Calculated properties

Formula; Symmetry; System; experimental value; Functional; Mean atomic volume [A^3/atom]
orthorhombic As1 Sb1 Sc2; Imma; -; -; r2SCAN; 23.0
tetragonal Au8 In1; I4/mmm; -; -; r2SCAN; 17.9
cubic O1 Sc3 Tl1; Pm-3m; -; -; HSE06; 17.5
tetragonal C4 Ta1 V5; P4/m; -; -; r2SCAN; 9.8
SnSSe; P63mc; -; -; r2SCAN+rVV10; 24.8
tetragonal Ge3 Nb1 Ru4; I4/mmm; -; -; r2SCAN; 14.2
orthorhombic Ca1 Cd1 Cu4 O6; Pmm2; under biaxial strain of +0.5% in the (001) plane; -; PET-MAD-S 1.6 (machine-learned potential); 12.0
SnCl2F; I4/mmm; -; -; PET-MAD-S 1.6 (machine-learned potential); 30.2
orthorhombic Co2 Ni1 Ru3 Ti1 W1; I212121; at 2 GPa; -; MACE-MPA-0 (machine-learned potential); 13.0
trigonal Ir1 O1 Sr6; P-31m; [0001] axis strained uniaxially by +0.8%; -; r2SCAN; 40.5
antifluorite rubidium(I) oxide; -; at 1 GPa; Rb2O (Fm-3m) at ambient pressure: volume 25.52 Å³/atom (diffraction); WC; 24.1
monoclinic bismuth selenide iodide; P21/m; under biaxial strain of -1% in the (100) plane; unstrained BiSeI (Pnma): volume 32.34 Å³/atom (293 K, diffraction); r2SCAN+D3(BJ); 35.8
rhombohedral Ag1 Co2 Si4; R-3m; -; -; PBEsol; 13.9
Pt2Mo-type VNi2; -; -; volume 11.57 Å³/atom (diffraction); r2SCAN+rVV10; 11.0
tetragonal Ni3 Pt5 Si4; I-42m; ordered I-42m structure with 75% unlike-atom pairs; -; PBEsol; 14.1
Sc4FePd; P4/mmm; -; -; PET-OMat-S (machine-learned potential); 19.8